{"compound": "Fe7Mo", "space_group": "Im-3m, #229", "system": "constrained to the Fe7Co lattice", "method": "DFT-PBEsol", "net magnetic moment μ [μB per atom]": 1.68}
{"compound": "CaCu5-type LaCo5", "method": "DFT-PBEsol", "net magnetic moment μ [μB per atom]": 1.15, "measured": "saturation moment per atom 1.21 μB"}
{"compound": "Ba3SrO4", "space_group": "Pm-3m, #221", "method": "LDA+U", "computed Eg^dir [eV]": 1.975}
{"compound": "Al3As2Sb", "space_group": "Imm2, #44", "system": "(001) in-plane biaxial strain of -2%", "method": "HSE06@PBE", "computed E_gap [eV]": 1.45}
{"compound": "YLaSiGeO7", "space_group": "P1, #1", "method": "DFT-PBE", "remark": "doubtful", "orientationally averaged effective hole mass (harmonic average) [m₀]": 2.852}
{"compound": "InAlAsSb", "space_group": "Pmm2", "method": "PET-OMAD-S (machine-learned potential)", "Voigt–Reuss–Hill shear modulus [GPa]": 24.80, "Hill-averaged Young's modulus [GPa]": 64.17}
{"compound": "3R-InSe", "system": "[0001] axis strained uniaxially by -3%", "method": "SevenNet-0+D3(BJ) (machine-learned potential)", "remark": "without LO-TO splitting", "highest optical phonon frequency at Γ [1/cm]": 237, "measured": "unstrained InSe (gamma (layered), R3m): highest zone-centre phonon 227 cm⁻¹ (Raman)"}
{"compound": "CuBr-V", "method": "DFT (LDA)", "remark": "doubtful: it includes the strain energy of another functional's geometry", "ΔEf [eV/atom]": -0.40, "measured": "CuBr (F-43m): formation enthalpy -25 kcal/mol, or -0.542 eV/atom (298 K)"}
{"compound": "GaAs", "system": "(110) in-plane biaxial strain of -1.5%", "method": "PBE0", "computed Eg^dir [eV]": 1.573, "measured": "unstrained GaAs (F-43m): band gap 1.4 eV (300 K)"}
{"compound": "TiNb4C2N3", "space_group": "R3m, #160", "method": "DFT-PBEsol", "density of states N(E) averaged over approximately EF ± 0.2 eV [states/eV per atom]": 0.408}
{"compound": "ScAl2BAs4", "space_group": "P3m1", "method": "PET-MAD-S 1.6 (machine-learned potential)", "mean atomic volume [Å3/atom]": 21.9}
{"compound": "Ag2PdSn", "space_group": "Pm, #6", "system": "(100) in-plane biaxial strain of -1.5%", "method": "DFT (r2SCAN)", "mean atomic volume [Å3/atom]": 17.7}
{"compound": "ZnNi2O4 spinel", "system": "FM spin arrangement", "method": "DFT (r2SCAN)", "density of states N(E) averaged over approximately EF ± 0.4 eV [states/eV per atom]": 0.449, "spin polarization near EF [%]": 99.92, "largest on-site spin moment [μ_B]": 0.980}
{"compound": "TlBiO3", "space_group": "Pbcm", "system": "on the lattice of TlVO3", "method": "DFT-PBEsol", "remark": "without LO-TO splitting", "highest optical phonon frequency at Γ [1/cm]": 533}
{"compound": "InGaAl2Sb4", "space_group": "Cm, #8", "method": "DFT (r2SCAN)", "mean atomic volume [Å3/atom]": 30.7}
{"compound": "rhombohedral Al4C3", "space_group": "R-3m", "system": "-1.5% biaxial strain in the (0001) plane", "method": "DFT-PBEsol", "mean atomic volume [Å3/atom]": 11.2, "measured": "unstrained Al4C3 (R-3m): volume 11.42 Å³/atom (diffraction)"}
{"compound": "HgZn2S3", "space_group": "P6_3mc, #186", "method": "PBE0@PBE", "computed Eg^dir [eV]": 2.309}
{"compound": "Au5CuSn6", "space_group": "P-3m1, #164", "method": "PBE+D3", "computed E_gap [eV]": 0.00}
{"compound": "LiCuBr2", "system": "2D slab", "method": "HSE06+D3(BJ)", "computed E_gap [eV]": 4.06}
{"compound": "GaY3N4", "space_group": "P-43m", "method": "DFT-PBEsol", "crystal density [g/cc]": 5.065, "mean nearest-neighbour distance [angstrom]": 2.112, "a-axis lattice constant [angstrom]": 5.049, "mean distance d_avg of the 4 nearest atoms from the Y site [angstrom]": 2.241}
{"compound": "ScPb2SbO6", "space_group": "P4/mmm, #123", "method": "r2SCAN+rVV10", "mean atomic volume [Å3/atom]": 13.3}
{"compound": "CdZnAs4", "space_group": "F222, #22", "method": "hybrid DFT (HSE06)", "computed Eg^dir [eV]": 1.454}
{"compound": "La2YScO6", "space_group": "Amm2, #38", "system": "pressure: 5 GPa", "method": "DFT-PBEsol", "CBM effective mass [m₀]": 0.96}
{"compound": "GaAlS3", "space_group": "Cm, #8", "method": "HSE06@PBE", "computed E_gap [eV]": 2.28}